Simulation summary

CdDyRbSe$_{3}$ in #63
functional: HSE06 hybrid DFT
remark: 4f levels left out
theoretical band gap: 3.00 eV

CdSe$_{3}$Zn$_{2}$ in #9, bismuth dopant on a selenium site (Bi$_\text{Se}$)
functional: r2SCAN+rVV10, against HSE06's band edges
donor ionization energy ΔE$_{D}$ from the conduction band edge: 1.40 eV
acceptor level position above E$_{v}$: 1.20 eV
energy separation between the deepest defect level and the nearest band edge: 0.87 eV
defect emission peak energy: 0.90 eV
classical capture barrier height in the configuration coordinate diagram: 0.68 eV

Heusler AlCo$_{2}$Ti (110)
functional: r2SCAN meta-GGA
electron work function: 4.51 eV

Al32Ge16Te15Se in P-4
functional: HSEsol
volume per atom: 26.0 Å³ per atom

cassiterite (O$_{2}$Sn)
functional: r2SCAN meta-GGA
volumetric mass density: 6.89 g/cm³
decomposition energy (negative if stable): -510 meV/atom
atomization energy per atom: 4.81 eV per atom
measured: density 6.95 g/cm³ (298 K), cohesive energy 330 kcal/mol (atomization energy per formula unit)

Ag$_{2}$Se$_{3}$Si in #14
functional: DD-RSH-CAM with spin-orbit coupling
theoretical band gap: 2.15 eV

Ca$_{2}$O$_{7}$V$_{2}$ (100) in #2
functional: r2SCAN meta-GGA
surface energy per unit area: 0.53 J m-2

YCu2Te3 in C2/m
functional: GGA-PBEsol
shear modulus G: 13 GPa
modulus of elasticity in tension: 34 GPa

Ge$_{3}$O$_{8}$Si in #154, sodium at an interstitial site (Na$_\text{i}$)
functional: the study of a defect (r2SCAN, against HSE06's band edges, with one trapped carrier's self-interaction removed)
ΔH$_{f}$ of the defect at E$_{F}$ = E$_{VBM}$ + E$_{g}$/2 in its most favorable growth limit: -0.34 eV
interstitial formation energy at mid-gap (elemental reference): -2.33 eV

Cu$_{24}$NP$_{7}$S$_{16}$Se$_{16}$ in #8
functional: HSEsol
formation enthalpy: -0.27 eV per atom

Hf$_{4}$Ru$_{5}$Ta in #123
functional: r2SCAN meta-GGA
shear modulus G: 99 GPa
modulus of elasticity in tension: 257 GPa

pyrite-type GeN$_{2}$ (100) in #205
functional: band alignment in G0W0 (on r2SCAN's bands)
ionisation energy of the most stable surface (G₀W₀): 6.54 eV
E$_{vac}$ − E$_{CBM}$ (G_0W_0): 2.48 eV

PrHgSn2 in P4/mmm
functional: r2SCAN+rVV10
shear modulus G: 23 GPa
modulus of elasticity in tension: 62 GPa

ThTl$_{3}$ in #221
functional: r2SCAN meta-GGA
volume per atom: 27.7 Å³ per atom

Ti5WRe4 in R-3m
functional: r2SCAN meta-GGA
formation enthalpy: -0.31 eV per atom

Al$_{2}$LaMg$_{4}$ (301) in #136
functional: r2SCAN meta-GGA
electron work function: 3.55 eV

Mn$_{2}$Si (103) in #139
functional: r2SCAN meta-GGA
surface energy per unit area: 1.47 J m-2

K2Cu5Te5 in Cmcm
functional: r2SCAN meta-GGA
volume per atom: 25.9 Å³ per atom

2H-WSe2 in P63/mmc, start: r²SCAN
functional: G0W0@r2SCAN
G0W0-corrected r2SCAN minimum direct band gap: 1.93 eV
E$_{g}$,dir − E$_{g}$ (G0W0 on r2SCAN): 0.46 eV
measured: smallest direct gap 1.62 eV (spectroscopic ellipsometry)

Ir$_{2}$O$_{7}$Sr$_{3}$ (100) in #13
functional: r2SCAN meta-GGA
adsorption energy E$_{ads}$ of CO on a surface metal or metalloid cation: -0.32 eV

C$_{3}$TaZr$_{2}$ in #139, dilute limit of N doping
functional: GGA-PBEsol
E$_{sol}$(N_C): -3.03 eV
solution energy of N on the C site at saturation: 0.21 eV
misfit volume of substitutional nitrogen on the carbon sublattice: -1.5 Å^3

Y2ScN3 in P-3m1
functional: r2SCAN meta-GGA
elongation of the equilibrium crystal shape: 1
degree of flatness of the equilibrium particle shape: 1.001
largest {hkl} Wulff area fraction: 100 %
⟨γ⟩_Wulff: 1.13 J m-2
formation energy of a 5 nm nanoparticle: -1.839 eV per atom
sphericity of the equilibrium crystal shape: 0.81

GaLiMgRh (110) in #216
functional: r2SCAN meta-GGA
electron work function: 3.95 eV

Sr2Cu2CoO2S2 in I4/mmm
functional: r2SCAN+rVV10
magnetization M: 0.00 μB/atom

HfO$_{32}$Zr$_{15}$ in #1
functional: r2SCAN0
formation enthalpy: -3.82 eV per atom

Sc3AsS in Pnma
functional: GGA-PBEsol
volume per atom: 18.5 Å³ per atom

Ge$_{2}$W (110) in #139
functional: r2SCAN meta-GGA
electron work function: 4.31 eV

CdPt$_{15}$Si$_{8}$ in #119, dilute limit of Cd doping
functional: r2SCAN meta-GGA
remark: with the Cd on Si
impurity solution enthalpy: 0.37 eV
enthalpy of solution of the dopant at saturation: 1.00 eV
change in supercell volume induced by a single dopant atom: 10.2 Å^3
binding energy of the impurity-vacancy pair: -0.21 eV

alpha-As$_{2}$BaZn$_{2}$ in #62
functional: r2SCAN+rVV10
volume per atom: 22.8 Å³ per atom
measured: volume 23.19 Å³/atom (diffraction)

Cd2SeS in P3m1
functional: DD-RSH-CAM with spin-orbit coupling
theoretical band gap: 2.09 eV

CMoTa in #12
functional: r2SCAN meta-GGA
volumetric mass density: 12.16 g/cm³
decomposition energy (negative if stable): 54 meV/atom
atomization energy per atom: 7.48 eV per atom
electronic density of states at the Fermi level N(E$_{F}$): 0.37 per eV per atom

Mg2Pt5Ge in Pbam
functional: r2SCAN meta-GGA
magnetization M: 0.00 μB/atom